Sb2Te3 (R-3m), sheet, 2 layers | PBE+D3(BJ) | ionization energy 4.64 eV
GeSi5 (I-4m2), (100) surface, 5.8 Å film, hydrogen-capped | LDA | ionization energy 4.87 eV
Mo3S4SeTe (Cm, #8), nanosheet, layer number N = 1 | r²SCAN+D3(BJ) (remark: doubtful) | ionization energy 5.50 eV
Al2PAs (010) surface (Cm, #8), 4.0-Å-thick slab | HSE06+D4 | ionization energy 6.33 eV
AlGa2BAs4 (11-20) surface (P3m1, #156), 3.8-Å-thick slab | r²SCAN | ionization energy 5.52 eV
LuLaO3 (11-20) surface (P3m1, #156), 5.6-Å-thick slab | revPBE | ionization energy 3.65 eV
Ga2AlAs3 (Imm2), (010) surface, 6.1 Å film | BLYP+D3(BJ) | ionization energy 4.93 eV
MnP2SnS6 (C2, #5), nanosheet, layer number N = 1 | LDA | ionization energy 5.66 eV
Ge2SSe (Pmc21, #26), nanosheet, number of layers: 4 | rev-vdW-DF2 (remark: doubtful) | ionization energy 4.47 eV; vs experiment: Ge2SSe (alloy, Pnma): ionisation energy = 5.6 eV (XPS)
baddeleyite TiO2 (001) surface, 4.9-Å-thick slab | HSE | ionization energy 8.48 eV; vs experiment: TiO2 (P42/mnm): ionisation energy = 7.57 eV (single crystal, (001) face, UPS work function plus XPS valence-band edge)
rutile GeO2 (P42/mnm), (101) surface, 7.2 Å film | GGA-PBEsol | ionization energy 7.46 eV
altaite (PbTe), (001) face, 16.1-Å-thick slab | WC | ionization energy 4.66 eV; vs experiment: PbTe (Fm-3m): ionisation energy = 5 eV (photoemission threshold)
Mo2SSe3 (P2/m), sheet, 1 layer | HSE06@PBE (remark: doubtful) | ionization energy 5.38 eV
hexagonal diamond Sn (0001) surface, film thickness: 3.8 Å, termination: H | r²SCAN+SOC | ionization energy 4.82 eV
PtZrSe2Te2 (Pm, #6), nanosheet, layer number N = 1 | GGA-PBEsol | ionization energy 4.55 eV
Bi2PCl2I (Pmn21, #31), nanosheet, layer number N = 1 | LDA | ionization energy 5.24 eV